Sn3SeTe2 [P-3m1], (10-10) surface, 11.3 Å film | DFT (PBE) (remark: doubtful: it includes the strain energy of another functional's geometry) | surface formation energy 0.28 J/m^2
chalcopyrite AgAlSe2 [I-42d], (110) surface, 6.3 Å film | DFT (PBEsol) | calculated energy band gap 1.29 eV [lab value: bulk AgAlSe2 (I-42d): band gap 2.55 eV]
ordered Al0.5In0.25Ga0.25N [Cm] | DFT (PBE) | average distance between In and its 4 nearest neighbours 2.122 Å | average distance between Al and its 4 nearest neighbours 1.932 Å
Hf2Se5TeZr, 2D sheet | DFT (PBE) | average distance from each atom to its closest neighbor 2.702 Å | separation of the outermost nuclei along the surface normal 3.466 Å | a-axis lattice constant 3.816 Å | b 19.80 Å | average distance between Se and its 3 nearest neighbours 2.690 Å
CNbSTa [Imm2] | DFT (PBEsol) | wavenumber of the lowest-lying optical phonon at the Brillouin zone centre (negative if imaginary) 160.6 1/cm
MgSn2O3 [P21/m], Ga substituting for Mg, 1 in 4 | DFT (PBE) | a-axis lattice constant 6.429 Å | b 3.877 Å | c-axis lattice parameter 9.027 Å | avg. dopant–NN distance (4 neighbors) 2.066 Å | ΔV/V (per-atom volumes) -1.746 %
indium arsenide, (110) slab, about 11 Å thick | r2SCAN meta-GGA | calculated direct gap Eg,dir 1.000 eV
ordered AlSe0.5S0.5 [R3m], 2D sheet, 1 layer | HSE06@PBE | calculated direct gap Eg,dir 3.496 eV
magnesium oxide [Fm-3m], (110) surface plane, 6.0 Å film | PBE0@PBE | calculated direct gap Eg,dir 4.369 eV [lab value: bulk MgO (Fm-3m): band gap 7.8 eV (direct)]
orthorhombic platinum silicide, (010) surface plane, 7.2 Å film | PET-OMat-S (machine-learned potential) | surface formation energy 1.39 J/m^2
InGa2Al2As5 [Cm], neutral As vacancy (next to 1 Ga and 3 In), 30-atom cell | DFT (PBEsol) (remark: doubtful) | net spin magnetisation per cell 0.098 μ_B | maximum site-projected spin moment 0.013 μ_B
intermetallic TaCo2 [Fd-3m], gold substitutional on cobalt, 1 in 16 | DFT (PBEsol) | N(E) within ~0.4 eV of EF 1.362 states/eV per atom | spin polarisation near the Fermi level -7.46 % | maximum site-projected spin moment 0.236 μ_B
silver yttrium oxide (AgYO2) [P63/mmc], neutral silver-site vacancy, 32-atom cell | DFT (PBEsol) | mean outward displacement of first-shell atoms from the defect site 0.112 Å | greatest distance moved by any host atom 0.114 Å
ordered Sb2Se0.5Te2.5 [C2/m], 2D sheet, 1 layer | HSE06@PBE | CBM depth below vacuum 4.11 eV
MoSeTe [P63mc], sheet, 2 layers | DFT-LDA | hole effective mass mh* harmonically averaged over directions 1.179 m_0
2H-Si0.5Ge0.5, (11-20) surface plane, 7.9 Å film, hydrogen-capped | DFT-LDA | CBM depth below vacuum 3.18 eV
tungsten sulfoselenide [P-6m2], vanadium substitutional on tungsten (next to 3 S and 3 Se), 25% V | DFT-LDA (remark: doubtful: the moment doesn't fit the electron count, so bands are partly filled on this k-mesh) | calculated E_LUMO − E_HOMO 0.000 eV
intermetallic Ta2NbRu3 [P4/mmm], (110) surface plane, 6.4 Å film | DFT (PBEsol) | N(E) within ~0.2 eV of EF 0.751 states/eV per atom
GaAl3N4 [Pmn21] | DFT (PBEsol) | calculated energy band gap 3.34 eV [lab value: Al0.75Ga0.25N (alloy, wurtzite, P63mc): band gap 5.25 eV (film, 300 K, deep-UV photoluminescence)]
SSeZr [P3m1], 2D sheet, 5 layers | HSE06@PBE (remark: doubtful: differences from other cells or methods may come from unequal k-meshes, smearings or other settings) | CBM depth below vacuum 5.02 eV
S2SnTe2Ti [P3m1], neutral tellurium-site vacancy (next to 3 Ti), 24-atom cell | r2SCAN+D3(BJ) | mean outward displacement of first-shell atoms from the defect site 0.181 Å | greatest distance moved by any host atom 0.207 Å
β-PbO [Pbcm], sheet, 2 layers | PBE+D3(BJ) | CBM depth below vacuum 2.31 eV
cadmium antimonide [Pbca], (010) surface plane, 4.1 Å film | DFT (PBEsol) | surface formation energy 0.35 J/m^2
pyrite-type silicon diphosphide, neutral silicon-site vacancy, 24-atom cell, P-rich | PET-OMAD-S (machine-learned potential) | E_form 2.80 eV
zinc blende tin carbide [F-43m], neutral tin-site vacancy, 32-atom cell | DFT (PBE) (remark: doubtful: the moment doesn't fit the electron count, so bands are partly filled on this k-mesh) | net spin magnetisation per cell 2.887 μ_B | maximum site-projected spin moment 0.317 μ_B
AlAsIn2P2 [Cm] | MACE-MPA-0 (machine-learned potential) | bulk modulus B0 71 GPa
intermetallic Au2InGa2 [P63/mmc], neutral gold-on-indium antisite, 30-atom cell | r2SCAN meta-GGA | N(E) within ~0.4 eV of EF 0.334 states/eV per atom
KPb2 [Fd-3m] | r2SCAN+rVV10 (remark: doubtful: it includes the strain energy of another functional's geometry) | formation energy -0.23 eV per atom
cobalt hafnium silicide (Co2HfSi2) [I4/mmm] | WC | calculated energy band gap 0.00 eV
silica [C2221], (110) surface plane, 13.2 Å film | HSE06@PBE | ionization energy 7.66 eV [lab value: SiO2 (amorphous): ionisation energy 9.4 eV]
GeO4Ti [Imm2] | PET-OMat-S (machine-learned potential) | volume 16.4 Å³ per atom
Hf2Si [I4/mcm], (101) surface, 14.0 Å film | DFT-LDA | surface formation energy 2.48 J/m^2